Computed values

CuGePTe in R3m | WC | cell volume per atom: 23 Å3/atom
HgPbS₂ in Amm2 | SCAN+rVV10 | cell volume per atom: 24 Å3/atom
Nb2Ni4Al3Ge3 in I4/mmm, at 20 GPa | MS-B86bl | cell volume per atom: 12 Å3/atom
RbTl₃S₂ in P4̄m2, P = 0.5 GPa | PBEsol | cell volume per atom: 32 Å3/atom
ZnFeMn₂ in P4/mmm | vdW-DF-cx | cell volume per atom: 12 Å3/atom
SnScMg₂ in P4/mmm, P = 6 GPa | LDA | cell volume per atom: 19 Å3/atom
Hf₂TiB₆ in P6/mmm | r2SCAN+D3(BJ)-ATM | cell volume per atom: 9 Å3/atom
Mg₂ScTi₃C₂Sn₂ in Fmmm | r2SCAN | cell volume per atom: 16 Å3/atom
Zr3WSi2 in Fmm2 | PET-OMAD-S (machine-learned potential) | cell volume per atom: 17 Å3/atom
Mg₄BeS₄Te in R3m | PBEsol | cell volume per atom: 23 Å3/atom
Hg₄SSeTe₂ in I4̄2m | BEEF-vdW | cell volume per atom: 34 Å3/atom
Mn₄Mg₄Si₃Ge in I4mm | PET-OMat-S (machine-learned potential) (remark: not the ground state) | cell volume per atom: 16 Å3/atom
InGaBAlP4 in Pm, -2.4% uniaxial strain along [001] | r2SCAN | cell volume per atom: 19 Å3/atom
Cu₃CsSe₂ in P3̄m1 | PBEsol+D3(BJ) | cell volume per atom: 26 Å3/atom
WAlO4 in Cmmm, +3.6% biaxial strain in the (010) plane | PBEsol | cell volume per atom: 10 Å3/atom [experiment: unstrained WAlO4 (C2/m): volume = 9.78 Å³/atom (diffraction)]
Fe₂Ni₃Co in P2/m | r2SCAN | cell volume per atom: 11 Å3/atom
coesite (SiO₂) in C2/c | PBEsol | cell volume per atom: 12 Å3/atom [experiment: volume = 12.71 Å³/atom (diffraction)]
In₃AlPAsSb₂ in Cm | PBEsol | cell volume per atom: 29 Å3/atom
BaSr2As2 in P-3m1 | PBEsol (remark: doubtful: two programs disagree under PBEsol) | cell volume per atom: 35 Å3/atom
InCd₂AgSe₄ in I4̄2m | optB88-vdW | cell volume per atom: 30 Å3/atom
Mg₂Sn₂S₃Se in Pmm2 | AM05 | cell volume per atom: 29 Å3/atom
In₅N₂P₂As in R3m | HSE06 | cell volume per atom: 22 Å3/atom
AlCuRu₂ in Fm3̄m | r2SCAN | cell volume per atom: 13 Å3/atom
Pd₂PtSc in P4/mmm, P = 5 GPa | HSE06 | cell volume per atom: 15 Å3/atom